Simulation summary

When TiPdGe [Pnma] (at 20 GPa) is calculated with r2SCAN meta-GGA, the volume per atom is 14.1 Å^3/atom. In experiments on TiPdGe (P-62m) at ambient pressure, the volume is 15.52 Å³/atom (293 K, diffraction).

When Fe₂Pt₇ [P-31m] (+1.5% uniaxial strain along [0001]) is calculated with MACE-MPA-0 (machine-learned potential), the volume per atom is 15.1 Å^3/atom.

When Ir2AgPt3Ni2Al8 [Amm2] is calculated with MACE-MPA-0 (machine-learned potential), the volume per atom is 14.0 Å^3/atom.

We ran HSE06 hybrid DFT on Ga4As3P [P-43m] and found that its volume per atom is 22.2 Å^3/atom.

When Pu₂SOBr₂ [P-4m2] is calculated with r2SCAN meta-GGA, the volume per atom is 24.1 Å^3/atom.

When SrTaNO2 [Pmc21] (+2% uniaxial strain along [010]) is calculated with TPSS, the volume per atom is 13.6 Å^3/atom.

When Mn₂Co₃Si [P6₃/mmc] is calculated with SOGGA, the volume per atom is 11.2 Å^3/atom.

We ran EAM (force field) on Co₆PtPd [P4/mmm] (+2.4% uniaxial strain along [110]) and found that its volume per atom is 12.1 Å^3/atom.

We ran MACE-MPA-0 (machine-learned potential) on Au₃Cu [I4/mmm] and found that its volume per atom is 16.7 Å^3/atom. As measured, Au3Cu (Pm-3m) has a volume of 15.58 Å³/atom (diffraction).

When coesite (silica) (+2% biaxial strain in the (100) plane) is calculated with SevenNet-0 (machine-learned potential), the volume per atom is 12.2 Å^3/atom. When unstrained SiO2 (C2/c) is measured, the volume is 11.39 Å³/atom (diffraction).

We ran PET-OMat-S+D3(BJ) (machine-learned potential) on TlInCl₆ [C2] and found that its volume per atom is 27.6 Å^3/atom.

We ran HSE06 hybrid DFT on Pb₄CdSe₃Te₂ [R-3m] and found that its volume per atom is 29.9 Å^3/atom.

We ran rev-vdW-DF2 on C₂HgN₂Se₂ [C2/m] and found that its volume per atom is 21.8 Å^3/atom.

When Nb₂Se [P4/nmm] (-1% biaxial strain in the (001) plane) is calculated with rVV10, the volume per atom is 19.6 Å^3/atom. In experiments on unstrained Nb2Se (C2/m), the volume is 18.51 Å³/atom (diffraction).

We ran r2SCAN meta-GGA on V₆Cr₅Tl [Immm] and found that its volume per atom is 13.1 Å^3/atom.

We ran GFN1-xTB (tight binding) on Ti₃S₄SeTe [P3m1] (at 2 GPa) (remark: doubtful: it relaxed to a cell whose proportions differ from the given one's by over 8%) and found that its volume per atom is 17.2 Å^3/atom.